Crystal, Symmetry, Case, experiment, Method, Result
HgZn3Te4 (mercury zinc telluride), P-43m, -, -, DFT-LDA, volume 28.9 Å³ per atom
MgZnO2 (magnesium zinc oxide), R3m, "ε_biax = -1.5% in the (0001) plane, all other strains zero", "MgZnO2 (alloy, P63mc): band gap 4.5 eV (film)", HSE06 hybrid DFT, calculated smallest direct gap 3.250 eV